Calculated properties

TbEu2Os in Pnma, orthorhombic / PBE+U / volume 30.9 Å³ per atom
Pt5NiGe2Si2 in Cm, monoclinic, -2% biaxial strain parallel to (001) / LDA / volume 14.3 Å³ per atom
rhombohedral perovskite KNbO3 / LDA / volume 12.5 Å³ per atom; vs measured: KNbO3 (P4mm): volume = 12.98 Å³/atom (diffraction)
Pb2ZrSnO6 in P4mm, at 7.5 GPa / PBEsol / volume 13.4 Å³ per atom
LaYAl2O6 in P-3m1 / MACE-MPA-0 (machine-learned potential) / volume 12.9 Å³ per atom
HfZrTi2O8 in Pm, -2% uniaxial strain along [001] / PBEsol / volume 18.6 Å³ per atom
w-BN, -0.75% biaxial strain parallel to (0001) / PBE+D3(BJ) / volume 5.8 Å³ per atom; vs measured: unstrained BN (F-43m): volume = 5.91 Å³/atom (diffraction)
TaSbCl in P3m1, trigonal, 8 GPa / PBE+D3(BJ) / volume 19.3 Å³ per atom
alpha-Ga2O3 in R-3c, rhombohedral, uniaxial strain ε = -0.75% along [1-100] / MACE-MPA-0 (machine-learned potential) / volume 9.9 Å³ per atom; vs measured: unstrained Ga2O3 (C2/m): volume = 10.44 Å³/atom (273 K, diffraction)
SrSn3O4 in Cm, monoclinic / rev-vdW-DF2 / volume 17.8 Å³ per atom
Hf3AlC2 MAX phase / r2SCAN / volume 15.2 Å³ per atom
Ag2SrTa2Te7 in I4/mmm, tetragonal / PBE / volume 31.4 Å³ per atom
Ti2SnSiO8 in Pmmm, orthorhombic, 4 GPa / r2SCAN / volume 10.1 Å³ per atom
HfSiO4 in Fmmm, orthorhombic, uniaxial strain ε = -1.6% along [010] / PBEsol / volume 23.4 Å³ per atom; vs measured: unstrained HfSiO4 (I41/amd): volume = 10.73 Å³/atom (diffraction)
NaNiO2 in P63/mmc / PBEsol / volume 11.6 Å³ per atom; vs measured: NaNiO2 (C2/m): volume = 9.98 Å³/atom (diffraction)
RuCoSi4 in R-3m, rhombohedral / PET-OMat-S (machine-learned potential) / volume 14.0 Å³ per atom
Sr3ZrTi2O9 in P4/mmm, tetragonal, -1% biaxial strain parallel to (110) / PBEsol / volume 12.5 Å³ per atom
SiGe in Imm2, orthorhombic, +1% biaxial strain parallel to (001) / Tersoff (force field) / volume 21.6 Å³ per atom
SnSi7 in P3m1, +3.6% uniaxial strain along [0001] / r2SCAN / volume 22.3 Å³ per atom
SrCaTi2O6 in P4mm, +3.6% biaxial strain in the (001) plane / r2SCAN / volume 12.4 Å³ per atom
RuCu3Al8 in C2, monoclinic / PBE / volume 15.2 Å³ per atom
Al3P2As in P3m1, trigonal, +1.6% biaxial strain parallel to (0001) / LDA / volume 21.3 Å³ per atom
Ba3ZrTi2O9 in P4/mmm, -3.6% biaxial strain in the (001) plane / rigid-ion Morse (force field) / volume 13.0 Å³ per atom
Hf3Si3N8 in Imm2 / PBE / volume 11.7 Å³ per atom
W2MoO9 in Cmmm, orthorhombic, +2% biaxial strain parallel to (001) / PBEsol / volume 15.6 Å³ per atom
BiSb in P4/mmm, tetragonal / PET-OMat-S (machine-learned potential) / volume 32.8 Å³ per atom
SiGe2N4 in I-42d, tetragonal, -1.5% biaxial strain parallel to (001) / PBEsol / volume 10.6 Å³ per atom
SnGe13 in Cm, -1% biaxial strain in the (010) plane / SevenNet-l3i5 (machine-learned potential) / volume 24.2 Å³ per atom
GaAlO3 in R3, rhombohedral, +1% biaxial strain parallel to (0001) / PBEsol / volume 9.8 Å³ per atom
Pb2HfZrO6 in P4/mmm, tetragonal / MACE-MPA-0 (machine-learned potential) / volume 14.6 Å³ per atom
Sn5Ge6Si3 in R3m, rhombohedral / PBEsol / volume 26.2 Å³ per atom
SnO2 in P3221, trigonal / MACE-MPA-0 (machine-learned potential) / volume 19.4 Å³ per atom; vs measured: SnO2 (P42/mnm): volume = 11.92 Å³/atom (diffraction)